First-principles data

PBE0 gives W5B21 in P63/m, hexagonal a lattice constant a of 8.946 Å and a lattice constant c of 6.323 Å.
In the lab, NaInTe2 (I4/mcm) shows a = 8.33, c = 7.27 Å. r2SCAN meta-GGA predicts that NaInTe2 in I4/mcm, tetragonal has a lattice constant a of 8.381 Å and a lattice constant c of 7.250 Å.
In experiments on AgGaO2 (R-3m), a = 2.991, c = 18.555 Å (3-layer polytype, powder XRD). PBE+D3 gives α-AgGaO2 in R-3m, rhombohedral a lattice constant a of 3.003 Å and a lattice constant c of 18.688 Å.
In the lab, CoBr2 (P-3m1) shows a = 3.7, c = 6.13 Å (CdI2 type (C6)). PBE+U gives CoBr2 in P-3m1, trigonal a lattice constant a of 3.804 Å and a lattice constant c of 7.127 Å.
Measurements on CePO4 (P21/c) find b = 7.016 Å (diffraction, on the paper's own axes). BLYP gives CePO4 in P21/c a lattice constant a of 6.593 Å, a lattice constant b of 7.174 Å, a lattice constant c of 8.348 Å and a cell angle β of 125.70 degrees.
LAK predicts that Li3NiCoMnO6 in C2, monoclinic has a lattice constant a of 5.006 Å, a lattice constant b of 8.672 Å, a lattice constant c of 5.043 Å and a cell angle β of 109.39 degrees.
When Ag2Nb(S2)(P2S6) (Pnma) is measured, a = 12.219, b = 26.372, c = 6.752 Å (diffraction, on the paper's own axes). rev-vdW-DF2 gives Ag2Nb(S2)(P2S6) in Pnma a lattice constant a of 12.169 Å, a lattice constant b of 26.692 Å and a lattice constant c of 6.760 Å.
When Hf2Au (I4/mmm) is measured, a = 3.231, c = 11.606 Å (X-ray powder diffraction). DFT (PBE) predicts that Hf2Au in I4/mmm has a lattice constant a of 3.249 Å and a lattice constant c of 11.736 Å.
As measured, KO2 (I4/mmm) has a = 5.72 Å (C11a type, tetragonal, face-centred tetragonal cell setting). r2SCAN meta-GGA predicts that tetragonal KO2 has a lattice constant a of 3.861 Å and a lattice constant c of 6.624 Å.
Experiment gives Fe3C (Pnma) a = 5.084, b = 6.745, c = 4.514 Å (160 K, diffraction, on the paper's own axes). HSE06 hybrid DFT gives cementite (Fe3C) in Pnma, orthorhombic a lattice constant a of 5.298 Å, a lattice constant b of 6.454 Å and a lattice constant c of 4.763 Å.
In the lab, HgF2 (Fm-3m) shows a = 5.55 Å (fluorite type (C1)). DFT (PBE) predicts that HgF2 in Fm-3m, cubic has a lattice constant a of 5.647 Å.
Experiment gives MnS (Fm-3m) a = 5.21 Å (NaCl type (B1), 299 K). DFT (PBE) predicts that α-MnS in Fm-3m has a lattice constant a of 5.133 Å.
In the lab, Te (P3121) shows a = 4.45, c = 5.95 Å (hexagonal, helical chains, 295 K). LAK predicts that trigonal Te has a lattice constant a of 5.012 Å and a lattice constant c of 5.843 Å.
Experiment gives HoCoO3 (Pnma) a = 5.416, b = 7.375, c = 5.144 Å (diffraction, on the paper's own axes). r2SCAN0 gives HoCoO3 in Pnma a lattice constant a of 5.339 Å, a lattice constant b of 7.289 Å and a lattice constant c of 5.085 Å.
Experimentally, YSb (Fm-3m) has a = 6.165 Å (diffraction). rev-vdW-DF2 predicts that rock salt YSb has a lattice constant a of 6.155 Å.
In the lab, CdGeP2 (I-42d) shows a = 5.741, c = 10.775 Å. rev-vdW-DF2 gives chalcopyrite CdGeP2 a lattice constant a of 5.771 Å and a lattice constant c of 10.902 Å.
Experiment gives TlMnCl3 (Pm-3m) a = 5.004 Å (G0, cubic perovskite, 300 K). DFT (PBEsol) gives cubic perovskite TlMnCl3 a lattice constant a of 4.911 Å.
As measured, ErSi (Cmcm) has a = 4.195, b = 10.353, c = 3.779 Å (diffraction, on the paper's own axes). vdW-DF2 predicts that ErSi in Cmcm, orthorhombic has a lattice constant a of 4.308 Å, a lattice constant b of 10.599 Å and a lattice constant c of 3.872 Å.
In experiments on Ce2O3 (P-3m1), a = 3.88, c = 6.06 Å (D5_2 type, trigonal). DFT-LDA predicts that Ce2O3 in P-3m1, trigonal has a lattice constant a of 3.762 Å and a lattice constant c of 5.872 Å.
In experiments on K2O2 (Cmce), a = 6.736, b = 7.001, c = 6.479 Å (diffraction, on the paper's own axes). r2SCAN+D3 predicts that K2O2 in Cmce, orthorhombic has a lattice constant a of 6.663 Å, a lattice constant b of 6.912 Å and a lattice constant c of 6.399 Å.
In experiments on HfB2 (P6/mmm), a = 3.141, c = 3.47 Å (ZrB2 type, hexagonal, X-ray diffraction). MS2 predicts that AlB2-type HfB2 has a lattice constant a of 3.111 Å and a lattice constant c of 3.490 Å.
In the lab, Ti2Ga (P63/mmc) shows a = 4.514 Å (B8_2 (Ni2In type)). MS2 predicts that Ti2Ga in P63/mmc, hexagonal has a lattice constant a of 4.493 Å and a lattice constant c of 5.438 Å.
In experiments on SrGe2 (P-3m1), a = 4.104, c = 5.165 Å (experimental value quoted from Evers et al.). PBE+D3 gives EuGe2-type SrGe2 a lattice constant a of 4.124 Å and a lattice constant c of 5.076 Å.
In experiments on La3LuSe6 (Pnnm), a = 14.62, b = 17.574, c = 4.154 Å (193 K, diffraction, on the paper's own axes). HSE06 hybrid DFT predicts that La3LuSe6 in Pnnm, orthorhombic has a lattice constant a of 14.728 Å, a lattice constant b of 17.733 Å and a lattice constant c of 4.178 Å.